First-principles data

crystal  space group  case  experimental value  method  remark  result
VF4  P21/c  -  -  vdW-DF2  -  maximum local spin moment 0.965 μ_B
InAl4N4Sb  #160  -  -  r2SCAN  -  lowest optical-branch frequency at the BZ center (negative for an imaginary mode) 32.23 cm-1
AuTaF6  #132  -  -  SevenNet-0 (machine-learned potential)  -  enthalpy of formation -2.43 eV per atom
ordered SrBr0.75Cl1.25  #6  +1.8% shear, axes [100] and [010]  -  PBEsol  without LO-TO splitting  highest optical phonon frequency at Γ 202 cm-1
Li4HgSb2  R-3m  -  -  HSE06  -  computed VBM–CBM gap 1.03 eV
SnGeSi4  P3m1  -  -  r2SCAN  -  cell volume per atom 22.8 Å3/atom
TiP-type MoC  -  -  -  LDA  -  cell volume per atom 10.1 Å3/atom
Ga4Al3P3Sb4  #160  +4.5% shear, axes [0001] and [1-100]  -  HSE06  -  computed lowest direct bandgap 0.185 eV; strain energy 5.928 meV per atom; shearing stress (τ) 1.684 GPa
ZrS2  #186  uniaxial strain ∥ [11-20]: +2%  unstrained ZrS2 (1T trigonal, P-3m1): highest zone-centre phonon 334 cm⁻¹ (300 K, micro-Raman spectroscopy)  HSE06+D3  without LO-TO splitting  highest optical phonon frequency at Γ 355 cm-1
scheelite-type LuVO4  #88  -  LuVO4 (I41/amd): volume 12.80 Å³/atom (298 K, diffraction)  optB86b-vdW  -  cell volume per atom 11.4 Å3/atom
LaYSc2Au4Si4  #12  -  -  PBEsol  without LO-TO splitting  highest optical phonon frequency at Γ 351 cm-1
BaMnGa2Ge  P4/mmm  -  -  r2SCAN  -  enthalpy of formation -0.27 eV per atom
Ba4Ag  #221  -  -  PBEsol  doubtful  dimensionless electron–phonon coupling λel-ph 0.174; mean free path of electrons at room temperature 7.867 nm
CaPdBi2O6  #146  -  -  WC  -  enthalpy of formation -1.43 eV per atom
CaWSe4  I41/a  -  -  PBEsol  -  elastic constant C33 39.72 GPa; elastic constant C44 7.88 GPa; Γ-point frequency of the computational cell's topmost phonon branch 308.8 cm-1; Poisson's ratio from the Hill-averaged bulk and shear moduli 0.378; longitudinal sound speed in the polycrystalline material 2.996 km/s; isotropic aggregate VS 1.329 km/s
SrSc2Te4  #10  -  -  GAM  -  enthalpy of formation -0.91 eV per atom
RbTlO  #160  -  -  PBEsol  -  lowest optical-branch frequency at the BZ center (negative for an imaginary mode) 63.09 cm-1; one-third of the trace of the high-frequency dielectric tensor 5.702; mean long-wavelength refractive index 2.388
Li2MgGeS2Se2  #5  -  -  HSE06  -  computed lowest direct bandgap 3.241 eV
Mg2RuSn  #194  -  -  MACE-MPA-0 (machine-learned potential)  -  lowest optical-branch frequency at the BZ center (negative for an imaginary mode) 65.90 cm-1
Al2BiSbTe4  #10  under 3 GPa pressure  -  r2SCAN  without LO-TO splitting  highest optical phonon frequency at Γ 264 cm-1
Hg3ZnSe4  R3m  -1% biaxial strain in the (11-20) plane  -  HSE06  -  cell volume per atom 27.5 Å3/atom
CdPbSe2  #26  -  -  SG4  -  ε(0) 14.7
B4P2AsSb  #38  under 7.5 GPa pressure  -  PBEsol  without LO-TO splitting  highest optical phonon frequency at Γ 786 cm-1
ordered Cd0.4Zn0.6S0.2Te0.8  #160  -  -  PBEsol  -  enthalpy of formation -0.40 eV per atom
CaHfNi2  #123  -  -  PBEsol  -  DOS within ~0.2 eV of EF 0.633 states/eV per atom; avg. Fermi velocity vF 4.135 10⁵ m/s; modulus of rigidity (Hill average) 41.62 GPa; modulus of elasticity (Hill average) 107.5 GPa; elastic constant C11 153.4 GPa; elastic constant C12 66.26 GPa
HfCoGe2  #129  -  -  vdW-DF2  doubtful: it includes the strain energy of another functional's geometry  enthalpy of formation -0.12 eV per atom
Zr3PtAl3Ge2  #189  -  -  mBEEF  -  enthalpy of formation -0.85 eV per atom
ordered Sr0.75Ca0.25AuAs  #12  -  -  SevenNet-l3i5 (machine-learned potential)  -  cell volume per atom 24.9 Å3/atom
In2TeSe  Cm  +2% uniaxial strain along [010]  -  rVV10  doubtful: it relaxed to a cell whose proportions differ from the given one's by over 8%  strain energy 1.494 meV per atom; longitudinal stress in uniaxial tension (+) or compression (−) 0.766 GPa
ordered Mg0.4Cd0.6Se  #119  +1% (001) biaxial strain  -  r2SCAN+rVV10  -  cell volume per atom 27.5 Å3/atom
CuGaGe2O6  #146  lattice parameters set to CuGaSn2O6 values  -  SevenNet-l3i5 (machine-learned potential)  without LO-TO splitting  highest optical phonon frequency at Γ 536 cm-1
SrBiO3  #148  -  SrBiO3 (P21/c): volume 15.38 Å³/atom (diffraction)  BEEF-vdW  -  cell volume per atom 16.4 Å3/atom